DFT results

## PdPt2S3 [Cmc21]
DFT (PBE) results
computed E_gap: 0.00 eV

## orthorhombic HgO, strained +2.25% in shear between [001] and [100]
PBEsol+D3(BJ) results
computed E_gap: 1.06 eV
lab value: unstrained HgO (Pnma): band gap = 1.9 eV (powder)

## Sb4SeTe5 [P1]
r²SCAN+D3(BJ) results
average volume per atom: 31.8 Å^3/atom

## AlInCu2O4 [Imm2], (100) plane strained biaxially by -3%
DFT-LDA results
computed E_gap: 1.23 eV

## BaH2Cu3V2O10 [C2/m], (010) in-plane biaxial strain of +2%, no out-of-plane cell relaxation
DFT (PBEsol) results
density of electronic states g(E) within roughly 0.4 eV on either side of the Fermi level: 0.398 states/eV per atom
strain energy Es: 5.895 meV atom⁻¹
average in-plane stress (tensile positive): 4.197 GPa

## Ti2SSe3 [P3m1]
DFT-LDA results
remark: doubtful: it includes the strain energy of another functional's geometry
formation enthalpy: -1.09 eV atom⁻¹

## V2Ta2Ba5O15 [P-3m1]
r2SCAN meta-GGA results
maximum local spin moment: 0.000 μB

## AlCNi3 [Pm-3m]
MACE-MPA-0 (machine-learned potential) results
remark: without LO-TO splitting
highest Γ-point phonon frequency: 534 cm-1

## HfGe2SiO8 [C2/m]
HSE06@PBE results
computed smallest valence-to-conduction band gap at the same k-point: 4.513 eV

## cubic Laves phase Rh2Ca, P = 5 GPa
WC results
density of electronic states g(E) within roughly 0.2 eV on either side of the Fermi level: 1.028 states/eV per atom

## Sn2GeSiO8 [Cmmm]
WC results
remark: doubtful: it includes the strain energy of another functional's geometry
formation enthalpy: -1.90 eV atom⁻¹

## Zn2HfBa [P4/mmm]
SevenNet-l3i5 (machine-learned potential) results
remark: doubtful: it relaxed to a cell whose proportions differ from the given one's by over 8%
average volume per atom: 24.6 Å^3/atom